Task: estimate the DFT-PBEsol result for Al2MgSe4 (space group I-42m, #121) (-1.5% (001) biaxial strain) (remark: without LO-TO splitting).
Answer: top optical phonon 422 cm-1

Q: What does DFT-PBEsol give for Al4Cu2Ni (space group I4/mmm, #139)?
A: The bulk modulus is 129 GPa.

Q: What does PET-OMAD-S (machine-learned potential) give for Na5LiCl3Br3 (space group P1)?
A: The shear modulus (Hill average) is 2.73 GPa, the Young's modulus (Hill average) is 7.77 GPa, the highest zone-centre vibration of the computed cell is 319.2 cm⁻¹, the energy of mixing from Li2ClBr and Na2ClBr in the P-4m2 structure is 2.899 meV/atom, the Poisson's ratio (Hill average) is 0.422 and the longitudinal speed of sound in a polycrystal is 3.077 km/s.

Task: estimate the PET-MAD-S 1.6 (machine-learned potential) result for ZnHgCdBeS4 (space group Pm, #6).
Answer: bulk modulus 70 GPa

Q: What does WC give for KNa2P (space group Pmmn) (+1.5% biaxial strain in the (001) plane)?
A: The volume is 28.1 Å³/atom.

Task: estimate the MS-B86bl result for Pt2Ti (space group I4/mmm, #139) (constrained to the HfPt2 lattice).
Answer: density of states within about 0.2 eV of the Fermi level 0.850 states/eV per atom and mean Fermi velocity 2.699 10⁵ m/s

Task: estimate the DFT-HSE06 result for CdNaRbSe2 (space group I-4m2, #119) (constrained to the RbNaCdS2 lattice).
Answer: calculated band gap 2.11 eV

Task: estimate the HSE06+D3(BJ) result for black P (space group Cmce, #64) ([100], [001] shear strain component = +1.5%).
Answer: calculated band gap 0.00 eV
In experiments on unstrained P (black phosphorus (orthorhombic layered), Cmce), the band gap is 0.29 eV (2 K, photoluminescence).

Task: estimate the DFT-HSE06 result for Rh2CuTi3 (space group P4/mmm, #123).
Answer: lowest optical phonon at the zone centre (negative if imaginary) 85.80 cm⁻¹

Task: estimate the mBEEF result for Cs2LiMoF6 (space group Fm-3m).
Answer: net moment 0.30 μB/atom

Q: What does DFT (LDA) give for La3AlS (space group Pm-3m)?
A: The bulk modulus is 60 GPa.

Q: What does PET-MAD-S 1.6 (machine-learned potential) give for CuAuCs4As2 (space group C2/m, #12)?
A: The bulk modulus is 17 GPa.

Task: estimate the DFT-PBEsol result for Zn3HgS2Se2 (space group Pm, #6).
Answer: mean electron mass 0.09 m_e

Q: What does SevenNet-0 (machine-learned potential) give for InNi2Y (space group P63/mmc, #194)?
A: The shear modulus (Hill average) is 27.53 GPa, the Young's modulus (Hill average) is 75.62 GPa, the elastic constant C11 is 135.1 GPa, the elastic constant C12 is 90.62 GPa, the elastic constant C13 is 78.73 GPa and the elastic constant C33 is 131.4 GPa.

Task: estimate the CHGNet 0.3.0 (machine-learned potential) result for D022 Pd3Ta (-1.5% (001) biaxial strain) (remark: without LO-TO splitting).
Answer: top optical phonon 145 cm-1

Task: estimate the PBEsol+DMFT result for PdCu2Cr (space group P4/mmm, #123).
Answer: largest lasting moment of a d shell in the paramagnet 4.258 μB and largest instantaneous moment of a d shell 4.352 μB